1. trigonal BeAlB2 (No. 156): r2SCAN average volume per atom 9.4 Å3/atom
2. Cu2SiSe3 (Cc): HSEsol average volume per atom 20.3 Å3/atom
3. rhombohedral AgF3 (No. 167): r2SCAN average volume per atom 15.2 Å3/atom
4. cubic KMgP (No. 198): HSEsol average volume per atom 27.0 Å3/atom
5. tetragonal Cs2AuSn2 (No. 82): r2SCAN average volume per atom 50.7 Å3/atom
6. orthorhombic LiSi2BN4 (No. 26): r2SCAN average volume per atom 8.3 Å3/atom
7. tetragonal K2Zn6O7 (No. 136): r2SCAN average volume per atom 13.0 Å3/atom [measured: K2Zn6O7 (P42nm): volume = 13.20 Å³/atom (diffraction)]
8. orthorhombic Sr4Cr5O9 (No. 65): r2SCAN average volume per atom 13.5 Å3/atom
9. K2FeVF6 (I4/mmm): r2SCAN+U average volume per atom 14.1 Å3/atom
10. tetragonal Cs2MnVF6 (No. 123): r2SCAN+U average volume per atom 16.0 Å3/atom
11. trigonal Nb2O2N (No. 164): r2SCAN+rVV10 average volume per atom 11.4 Å3/atom
12. UTc2Sb (Fm-3m): PBE average volume per atom 18.4 Å3/atom